Calculated properties

Formula & Symmetry & Case & Method & Remark & Result & measured \\
\hline
Hf2PdAu & Fm-3m & - & HSE06 & - & density of states within about 0.2 eV of the Fermi level 0.841 states/eV per atom; mean Fermi velocity 5.090 10⁵ m/s; shear modulus (Hill average) 22.71 GPa; Young's modulus (Hill average) 64.96 GPa; elastic constant C11 167.2 GPa; elastic constant C12 148.7 GPa & - \\
Cu3AsTe4 & P-43m & at 0.5 GPa & HSE06 & - & lowest optical phonon at the zone centre (negative if imaginary) 45.98 cm⁻¹ & - \\
ZrCuAg & I4mm & - & r2SCAN & - & formation energy -0.05 eV per atom & - \\
Zr3Au6Fe2Co & C2/m & - & PBEsol & - & lowest optical phonon at the zone centre (negative if imaginary) 51.02 cm⁻¹ & - \\
Ba3Fe2PbO9 & P-3m1 & - & r2SCAN & not the ground state & density of states within about 0.4 eV of the Fermi level 0.113 states/eV per atom; spin polarisation near the Fermi level 72.20 %; largest spin moment on one atom 3.375 μB & - \\
SrCuSeF & P4/nmm & under uniaxial strain of +2% in the [110] direction & PBEsol & - & volume 17.7 Å³ per atom & unstrained SrCuSeF (P4/nmm): volume = 18.25 Å³/atom (diffraction) \\
LuRh2PtB & P4/mmm & - & HSE06 & - & lowest optical phonon at the zone centre (negative if imaginary) 91.69 cm⁻¹ & - \\
barium calcium tungstate (Ba2CaWO6) & C2/m & under uniaxial strain of -2% in the [001] direction & rev-vdW-DF2 & - & energy relative to the unstrained cell 3.423 meV/atom; uniaxial stress, positive in tension -3.646 GPa & - \\
NaCu3SSe & P3m1 & - & LDA & - & volume 19.9 Å³ per atom & - \\
Nb3Mo3PtAl & Pmm2 & - & HSE06 & doubtful: it includes the strain energy of another functional's geometry & formation energy -0.27 eV per atom & - \\
KInS2 & I-4m2 & - & HSE06 & - & calculated smallest direct gap 2.809 eV & - \\
TiAg3Te4 & P-43m & - & HSE06 & - & calculated band gap 0.00 eV & - \\
Hg3Zn2S4Te & R3m & - & PET-MAD-S 1.6 (machine-learned potential) & - & bulk modulus 56 GPa & - \\
PbCd5Te6 & R3 & - & PBEsol & - & formation energy -0.31 eV per atom & - \\
GaAl2As3 & P31m & - & PBEsol & - & formation energy -0.39 eV per atom & - \\
scheelite-type scandium vanadate & I4_1/a & - & PET-OMAD-S (machine-learned potential) & - & shear modulus (Hill average) 46.86 GPa; Young's modulus (Hill average) 128.6 GPa; elastic constant C11 294.2 GPa; elastic constant C12 139.7 GPa; elastic constant C13 107.1 GPa; elastic constant C33 234.4 GPa & - \\